NbSn3S5Se3 [Cm], at 2 GPa by LAK -> mean density of states in a window of roughly ±0.4 eV centred on EF 0.299 states/eV per atom
HfGeSi2O8 [P3], +1.6% biaxial strain in the (0001) plane by r²SCAN -> lattice strain perpendicular to the (0001) planes -0.435 %
zinc-blende beryllium selenide, -1% biaxial strain in the (111) plane by GLLB-SC -> orientationally averaged effective hole mass (harmonic average) 0.389 m_0
CoFeNi4Pt4 [No. 99] by PET-OMat-S (machine-learned potential) -> bulk elastic modulus 194 GPa
HoInSe2 [No. 166] by PET-OMat-S (machine-learned potential) (remark: without LO-TO splitting) -> highest-frequency Γ mode without LO–TO splitting 157 cm^-1
Ag7LaO12 [No. 204] by OFR2 -> mean density of states in a window of roughly ±0.4 eV centred on EF 0.330 states/eV per atom
A-dysprosium sesquioxide, on the lattice of Pm2O3 by PBEsol -> net spin moment 2.00 μB/atom
Ge6SSe4Te [Cm], at 4.5 GPa by HSE06 -> mean atomic volume 21.4 Å^3/atom
Ge2NiPt2 [No. 127], at 5 GPa by PBEsol -> mean atomic volume 14.3 Å^3/atom
WRu4 [I4/m] by r²SCAN -> mean atomic volume 14.0 Å^3/atom
FeLaSi3 [No. 107] by MS-PBEl -> mean density of states in a window of roughly ±0.2 eV centred on EF 0.442 states/eV per atom
MgPbSe2 [No. 122] by SCAN -> orientationally averaged effective hole mass (harmonic average) 0.708 m_0
La2O4Pb [No. 63] by PBEsol+D3 (remark: doubtful: it includes the strain energy of another functional's geometry) -> E_f -2.78 eV per atom
Cu2LuO4 [No. 88], +1% uniaxial strain along [001] by r²SCAN -> mean transverse normal strain -0.312 %
IrMnZn4 [No. 12] by r²SCAN -> mean atomic volume 13.7 Å^3/atom
Cu2As2O7 (copper diarsenate) [No. 12], +1.6% uniaxial strain along [001] by r²SCAN -> mean atomic volume 12.4 Å^3/atom [measured: unstrained Cu2As2O7 (C2/c): volume 12.40 Å³/atom (293 K, diffraction)]
Ca3O6Ru [No. 12] by r²SCAN -> volumetric mass density 4.066 g/cm3, nearest-neighbor distance averaged over all atoms 2.038 Å, unit-cell parameter a 9.622 Å, unit-cell edge length b 5.695 Å, lattice parameter c 5.682 Å, conventional unit cell angle β 123.7 degrees
Cu2InO2Se2Y [No. 99] by SCAN+rVV10 (remark: doubtful: it includes the strain energy of another functional's geometry) -> E_f -1.49 eV per atom
Ag5Co [No. 123] by MACE-MPA-0 (machine-learned potential) -> shear modulus (VRH average) 31.29 GPa, VRH Young's modulus 84.36 GPa, elastic stiffness constant C11 157.9 GPa, elastic stiffness constant C12 46.62 GPa, elastic stiffness constant C13 79.48 GPa, elastic stiffness constant C33 108.1 GPa
La3RuSn [No. 221] by HSE06 -> mean density of states in a window of roughly ±0.2 eV centred on EF 0.380 states/eV per atom
GaN5Sc4 [No. 119], on the lattice of In4GaN5 by PBEsol -> elastic stiffness constant C33 165.2 GPa, elastic stiffness constant C44 66.56 GPa, VRH Poisson's ratio 0.308, vL (polycrystal) 7.086 km/s, S-wave velocity of the polycrystalline material 3.732 km/s, ΘD (elastic) 508.2 K
AuSb2U [No. 129] by SOGGA -> mean density of states in a window of roughly ±0.4 eV centred on EF 1.643 states/eV per atom, maximum local spin moment 2.166 Bohr magnetons
Pb3S4Zn [No. 215], on the lattice of Pb3ZnSe4 by HSEsol -> E_onset (α = 10 μm⁻¹) 2.392 eV, reflectance at 589 nm 26.11 %, RI at 589 nm 3.087, absorption index k at 589 nm 0.076, RI at 193 nm 1.040, absorption index k at 193 nm 1.238
WO3 (tungstia) [No. 182] by PBEsol -> computed minimum vertical band gap 1.345 eV [measured: WO3 (P21/c): smallest direct gap 3.5 eV (direct optical gap, photoelectrochemical)]
BaCaFeO6Sr [No. 129] by PBEsol -> E_f -2.23 eV per atom
Ge2Ni3Ru3Si2 [No. 8] by PET-OMat-S (machine-learned potential) -> shear modulus (VRH average) 54.09 GPa, VRH Young's modulus 145.9 GPa, VRH Poisson's ratio 0.348, vL (polycrystal) 5.379 km/s, S-wave velocity of the polycrystalline material 2.594 km/s, ΘD (elastic) 359.7 K
AsCHf2 [No. 194], +1% biaxial strain in the (0001) plane by HSE06 -> mean atomic volume 16.0 Å^3/atom
Al3Ga2P5 [No. 8], +1.5% uniaxial strain along [100] by r²SCAN -> E_onset (α = 10 μm⁻¹) 3.407 eV, reflectance at 589 nm 27.04 %, RI at 589 nm 3.167, absorption index k at 589 nm 0.000, RI at 193 nm 1.567, absorption index k at 193 nm 3.036
NiRe2O8 (nickel(II) perrhenate) [No. 147], spins parallel by LDA+U -> maximum local spin moment 1.777 Bohr magnetons
BaNi3 [No. 166], +3% biaxial strain in the (0001) plane by TPSS -> mean density of states in a window of roughly ±0.2 eV centred on EF 1.027 states/eV per atom, Fermi velocity averaged over the Fermi surface 2.585 10⁵ m/s
C18H12P4 [No. 2], at 3 GPa by r²SCAN -> computed minimum vertical band gap 0.489 eV
WMo2Te6 [C2/m], +2.4% biaxial strain in the (001) plane by r²SCAN+rVV10 -> mean atomic volume 26.8 Å^3/atom